When MgB2C2 in Pnnm, orthorhombic is calculated with r2SCAN, the net magnetic moment μ is 0.00 μ_B/atom. We ran HSE06 on Ba8V7O22 in R-3m, rhombohedral and found that its calculated VBM–CBM gap is 0.35 eV. When MgMn2SnO6 in R3 (transition: Curie) is calculated with r2SCAN+U fit to orders, the mean-field T_C from exchange constants fitted to the energies of magnetic configurations is 244 K, the Weiss constant from a fit to ordered spin states is 215 K, the spin-wave bandwidth (total-energy mapping method) is 67 meV and the spin-wave stiffness constant from a fit to the energies of magnetic configurations is 74 meV Å². We ran HSE06 on antiperovskite Sr3BiN and found that its B (HSE06) is 47 GPa, its shear modulus (HSE06) is 40 GPa and its HSE06 Young's modulus is 93 GPa. We ran AFQMC on cohesion (against r2SCAN) on CaBe2P2 in P-3m1 and found that its AFQMC correction to the cohesive energy is -0.10 eV per atom. When TiFeAs in Pnma, orthorhombic (double counting: fixed, bands: pbesol, kelvin: 600) is calculated with PBEsol+DMFT at 600 K with a fixed double counting, the spectral weight on magnetic ions normalised to the total at the poorer edge of the DMFT energy gap, assigned 0 if there is no gap or a broad band sets it is 0.00 %. When Mg2CdZnS4 in Pmn2_1, orthorhombic is calculated with HSE06, the calculated minimum direct band gap is 3.59 eV and the calculated E_gap with SO coupling is 3.56 eV. When Li2CeN2 in P-3m1, trigonal is calculated with r2SCAN, the enthalpy of formation is -1.12 eV per atom. We ran r2SCAN+U on Ni2Ge3O8 in P2_1/c, monoclinic and found that its shear modulus μ is 63 GPa and its Young's modulus is 162 GPa. When ScAg2In in Fm-3m is calculated with r2SCAN+rVV10, the average volume per atom is 18.9 Å³/atom. In experiments on it, the volume is 18.97 Å³/atom (diffraction). We ran derived from G₀W₀@HSE06 on chalcopyrite CuGaSe2 in I-42d and found that its ΔE_g (G₀W₀ − HSE06) is -0.06 eV. When a (11-21)-oriented surface of Fe2Ge in P-3m1, trigonal is calculated with r2SCAN (remark: perhaps lowered by a distortion), the E_surf is 1.17 J m-2. We ran r2SCAN on Li2MgSnSe4 in I-4, tetragonal and found that its electronic contribution to the dielectric constant from r2SCAN is 4.85. When BiInS2 in Cmcm, orthorhombic is calculated with the RPA on formation and cohesion (on r2SCAN's orbitals), the RPA cohesive energy is 2.99 eV per atom. We ran r2SCAN on TiVP in Pnma, orthorhombic and found that its enthalpy of formation is -1.18 eV per atom. When BeAl2SiN4 in I-42m, tetragonal is calculated with HSE06, the average volume per atom is 9.4 Å³/atom. We ran r2SCAN+U on SrCo2O4 in P2_1/m, monoclinic and found that its density is 5.79 g/cm³. We ran HSE06 on PdPS in Pbcn and found that its calculated minimum direct band gap is 1.97 eV and its calculated E_gap with SO coupling is 1.81 eV. Experiment gives it a band gap of 1.45 eV and a band gap of 1.4 eV (single crystal, 300 to 450 K, thermal gap, twice the activation energy, resistivity vs temperature). We ran r2SCAN+U on Mg3Ni3MnO8 in C2/m and found that its enthalpy of formation is -2.12 eV per atom. We ran r2SCAN on Dy3Ni6Al2 in Im-3m, cubic and found that its bulk modulus K is 110 GPa. We ran r2SCAN on OsGa2 in Fddd, orthorhombic and found that its net magnetic moment μ is 0.00 μ_B/atom. We ran r2SCAN+rVV10 on Ag3TeS in P-1, triclinic and found that its bulk modulus K is 37 GPa. We ran r2SCAN on SnP2Se6 in R3, rhombohedral and found that its shear modulus μ is 11 GPa and its Young's modulus is 26 GPa. We ran r2SCAN on Fe5Si3 in R-3m, rhombohedral and found that its largest local moment is 2.87 μ_B, its saturation magnetic polarisation J_s is 0.00 T, its unsigned degree of spin polarisation at E_F is 0.00 % and its FM stabilisation energy against the most favourable competing order is -21 meV per magnetic atom. In the lab, Fe5Si3 (Mn5Si3 type, P63/mcm) shows an ordered moment of 1.55 μB (for Fe, other of two inequivalent Fe sites). In the lab, Fe5Si3 (P63/mcm) shows a saturation magnetisation of 0.75 T. When TiTa2B4 in Immm, orthorhombic is calculated with the RPA on the volume (on r2SCAN's orbitals), the RPA atomic volume is 10.06 Å³/atom. We ran r2SCAN on the (211) surface of TiVW2 in Fm-3m and found that its work function Φ is 4.05 eV. When Rb2Na(CO3)F in C2, monoclinic is calculated with r2SCAN, the density is 3.44 g/cm³, the energy above the lowest-energy combination of other phases is 51 meV per atom and the cohesive energy is 4.55 eV per atom. When MgSc2O4 in Fd-3m is calculated with r2SCAN, from the elastic constants, the polycrystalline P-wave velocity V_P is 8.64 km/s, the S-wave velocity V_S of the polycrystalline aggregate is 4.78 km/s and the Θ_D (elastic) is 690 K. When BaYCuS3 in Cmcm, orthorhombic is calculated with r2SCAN, the enthalpy of formation is -1.99 eV per atom. When a (211)-oriented surface of MnIn4 in Im-3m, cubic is calculated with r2SCAN, the work function Φ is 4.07 eV. We ran AFQMC on cohesion (with the RPA's size correction) on cubic barium stannate and found that its cohesive energy from auxiliary-field quantum Monte Carlo is 5.22 eV per atom and its fraction of the cohesive energy due to electron correlation is 41 %. We ran r2SCAN+rVV10 on K2AuP in Cmcm, orthorhombic and found that its density is 4.67 g/cm³, its energy above the lowest-energy combination of other phases is -64 meV per atom and its cohesive energy is 2.88 eV per atom.